DFT results

r²SCAN+U gives SrNiPdO$_4$ (Imma, orthorhombic) (remark: without LO-TO splitting) a highest-frequency Γ mode without LO–TO splitting of 646 cm⁻¹.

DFT-r2SCAN gives Ag$_2$AsS$_2$ (C2/m, monoclinic) (remark: without LO-TO splitting) a highest-frequency Γ mode without LO–TO splitting of 373 cm⁻¹.

DFT-r2SCAN predicts that Sr3(BO3)2 (Pnnm) (remark: without LO-TO splitting) has a highest-frequency Γ mode without LO–TO splitting of 1256 cm⁻¹.

DFT-r2SCAN predicts that aluminium cyclohexaphosphate (AlP$_3$O$_9$) (remark: without LO-TO splitting) has a highest-frequency Γ mode without LO–TO splitting of 1360 cm⁻¹.

DFT-r2SCAN gives Ba3YIr2O9 (P63/mmc) (remark: without LO-TO splitting) a highest-frequency Γ mode without LO–TO splitting of 788 cm⁻¹.

r²SCAN+U predicts that Sr$_2$VO$_4$ (P2$_1$/c, monoclinic) (remark: without LO-TO splitting) has a highest-frequency Γ mode without LO–TO splitting of 784 cm⁻¹. In experiments on Sr2VO4 (I4/mmm), the highest zone-centre phonon is 605 cm⁻¹ (polycrystal, 280 K, Lorentz fit to infrared reflectivity).

DFT-r2SCAN gives Tl$_3$BS$_3$ (P2$_1$/m, monoclinic) (remark: without LO-TO splitting) a highest-frequency Γ mode without LO–TO splitting of 831 cm⁻¹.

DFT-r2SCAN predicts that LaPdGa$_6$ (P4/mmm, tetragonal) (remark: without LO-TO splitting) has a highest-frequency Γ mode without LO–TO splitting of 253 cm⁻¹.